DFT results

Formula  Space group  Case  Method  Result  measured
TaNbN2  P-6m2  -  PBEsol  lowest ω$_{opt}$(Γ) (< 0 if imaginary) 183.5 cm^-1  -
Hg$_{4}$ZnSeTe$_{4}$  I$\bar{4}$  -  SevenNet-l3i5 (machine-learned potential)  E$_{f}$ -0.24 eV atom⁻¹  -
La$_{7}$Pd$_{3}$  P6$_{3}$mc  -  r2SCAN  calculated electronic band gap 0.00 eV  band gap 0 eV (a metal, no gap)
SbTaO$_{4}$  Cmmm  -  SevenNet-l3i5 (machine-learned potential)  E$_{f}$ -2.05 eV atom⁻¹  -
TaRuAgCo  Pmmm  -  PET-OMat-S (machine-learned potential)  lowest ω$_{opt}$(Γ) (< 0 if imaginary) 90.33 cm^-1  -
w-BN  P6$_{3}$mc  uniaxially strained by +2% along [0001]  PBE+D3(BJ)  elastic strain energy 7.231 meV atom⁻¹; uniaxial normal stress (compression negative) 19.28 GPa  -
LuTaO$_{4}$  P2/c  -1.5% isotropic strain within the (001) plane  PBE  largest Lu–ligand distance in the first coordination shell 2.272 Å; ε$_{zz}$ (z normal to the (001) plane) 0.970 %  -
MoReP2Cl2  P-6m2  -  PBE+D3(BJ)  a-axis lattice constant 2.982 Å; unit-cell parameter c 12.83 Å; theoretical density 6.973 g/cc; mean nearest-neighbour distance 2.501 Å; shortest P–neighbor distance in the first coordination shell 2.464 Å; largest P–ligand distance in the first coordination shell 2.464 Å  -